Calculated properties

Task: estimate the a Pourbaix diagram (r2SCAN, with tabulated energies of ions and oxides) result for orthorhombic Nb2O5 [#62] (pH: 7).
Answer: driving force to decompose in water at pH 7 and 0 V 0.03 eV per atom, share of its atoms other than O and H that dissolve or leave as gas at pH 7 and 0 V 0.00 % and volume of the solids with oxygen that it turns into at pH 7 and 0 V, over its own 1.0

Task: estimate the a Pourbaix diagram (r2SCAN, with tabulated energies of ions and oxides) result for rhombohedral Sc3V11C12 [#148] (pH: 7).
Answer: driving force to decompose in water at pH 7 and 0 V 1.23 eV per atom, share of its atoms other than O and H that dissolve or leave as gas at pH 7 and 0 V 46 % and volume of the solids with oxygen that it turns into at pH 7 and 0 V, over its own 1.4

Task: estimate the a Pourbaix diagram (r2SCAN, with tabulated energies of ions and oxides) result for tetragonal TiCoGa5 [#123] (pH: 7).
Answer: driving force to decompose in water at pH 7 and 0 V 1.37 eV per atom, share of its atoms other than O and H that dissolve or leave as gas at pH 7 and 0 V 7 % and volume of the solids with oxygen that it turns into at pH 7 and 0 V, over its own 1.7

Task: estimate the a Pourbaix diagram (r2SCAN, with tabulated energies of ions and oxides) result for orthorhombic SrReO4 [#63] (pH: 7).
Answer: driving force to decompose in water at pH 7 and 0 V 0.48 eV per atom, share of its atoms other than O and H that dissolve or leave as gas at pH 7 and 0 V 50 % and volume of the solids with oxygen that it turns into at pH 7 and 0 V, over its own 0.0

Task: estimate the a Pourbaix diagram (r2SCAN, with tabulated energies of ions and oxides) result for trigonal LiScTe2 [#164] (pH: 7).
Answer: driving force to decompose in water at pH 7 and 0 V 0.80 eV per atom, share of its atoms other than O and H that dissolve or leave as gas at pH 7 and 0 V 25 % and volume of the solids with oxygen that it turns into at pH 7 and 0 V, over its own 0.3

Q: What does a Pourbaix diagram (r2SCAN, with tabulated energies of ions and oxides) give for MgCo8CdB8 [P2/c] (pH: 7)?
A: The driving force to decompose in water at pH 7 and 0 V is 1.43 eV per atom, the share of its atoms other than O and H that dissolve or leave as gas at pH 7 and 0 V is 100 % and the volume of the solids with oxygen that it turns into at pH 7 and 0 V, over its own is 0.0.

Task: estimate the a Pourbaix diagram (r2SCAN, with tabulated energies of ions and oxides) result for hexagonal Sc3Hf2Sn3 [#193] (pH: 7).
Answer: driving force to decompose in water at pH 7 and 0 V 3.30 eV per atom, share of its atoms other than O and H that dissolve or leave as gas at pH 7 and 0 V 0.00 % and volume of the solids with oxygen that it turns into at pH 7 and 0 V, over its own 1.5